Hf1 Pd1 Zn1 (Pnma), no spin | r2SCAN | average volume per atom: 17 Å³ per atom
cesium tetrathiotungstate (Pnma) | r2SCAN+rVV10 | average volume per atom: 33 Å³ per atom; vs experimental value: volume 33.20 Å³/atom (170 K, diffraction)
Ca2 H4 Ru1 (Cmcm) | r2SCAN | average volume per atom: 13 Å³ per atom
ScCoSi3 (Cmmm) | r2SCAN | average volume per atom: 15 Å³ per atom
barium chromate(V) (C2) | r2SCAN+U | average volume per atom: 16 Å³ per atom; vs experimental value: Ba3Cr2O8 (R-3m): volume 15.74 Å³/atom (diffraction)
Cr1 O6 Sc1 Te1 (P-31c) | HSE06 | average volume per atom: 11 Å³ per atom
Ga4 O15 Sr6 Y2 (P2/c) | r2SCAN | average volume per atom: 15 Å³ per atom
Cu3 Mg2 Rh1 (R-3m) | r2SCAN | average volume per atom: 14 Å³ per atom
YCrB4 (Pbam), no spin | r2SCAN+rVV10 | average volume per atom: 10 Å³ per atom; vs experimental value: YCrB4 (Pbam): volume 9.87 Å³/atom (diffraction)
OsAl (Pm-3m) | r2SCAN | average volume per atom: 13 Å³ per atom
double perovskite NaBa2IO6 | r2SCAN | average volume per atom: 15 Å³ per atom
Cu2 Hg1 S2 Se2 Si1 (C2) | r2SCAN+rVV10 | average volume per atom: 20 Å³ per atom
As4 Pd4 Sr3 (Immm) | r2SCAN+rVV10 | average volume per atom: 21 Å³ per atom
Co2 Hg1 S4 (Fd-3m) | r2SCAN+rVV10 | average volume per atom: 17 Å³ per atom
Cs2V5O13 (I4mm) | r2SCAN+U | average volume per atom: 18 Å³ per atom
Y3GaO6 (Cmc21) | r2SCAN | average volume per atom: 13 Å³ per atom
Ga4 O7 Sn1 (Pmn21) | r2SCAN | average volume per atom: 15 Å³ per atom
wurtzite lithium chloride | r2SCAN | average volume per atom: 20 Å³ per atom; vs experimental value: LiCl (Fm-3m): volume 17.00 Å³/atom (diffraction)
Cd2 Hg2 Te5 Zn1 (Cm) | r2SCAN+rVV10 | average volume per atom: 33 Å³ per atom
EuGe2-type calcium disilicide (P-3m1) | r2SCAN | average volume per atom: 21 Å³ per atom; vs experimental value: volume 22.25 Å³/atom (diffraction)
Cu2 Fe5 Li5 O12 (C2) | r2SCAN+U | average volume per atom: 9 Å³ per atom
As1 Cu1 Ge1 Te1 (Pmn21) | r2SCAN+rVV10 | average volume per atom: 24 Å³ per atom
Pd3Pb2S2 (R-3m) | r2SCAN | average volume per atom: 21 Å³ per atom
Ge1 Te1 Ti1 (Immm) | r2SCAN+rVV10 | average volume per atom: 20 Å³ per atom
Fe5 Ni2 (C2/m) | PBEsol | average volume per atom: 10 Å³ per atom
scandium monosilicide (Fm-3m) | r2SCAN | average volume per atom: 20 Å³ per atom
(N2H6)(AsF3)F2 (Pnn2) | r2SCAN | average volume per atom: 10 Å³ per atom
B-Ta2O5 (C2/c) | r2SCAN | average volume per atom: 12 Å³ per atom; vs experimental value: Ta2O5 (Pmmm): volume 12.73 Å³/atom (diffraction)
Cu8Ga (I4/mmm) | r2SCAN | average volume per atom: 12 Å³ per atom
Cr1 Rh1 Ti2 (P4/mmm) | r2SCAN | average volume per atom: 14 Å³ per atom
Ba3Zr2S7 (I4/mmm) | r2SCAN+rVV10 | average volume per atom: 27 Å³ per atom; vs experimental value: volume 26.55 Å³/atom (295 K, diffraction)
CaGaGeH (P3m1) | r2SCAN | average volume per atom: 17 Å³ per atom; vs experimental value: volume 17.90 Å³/atom (diffraction)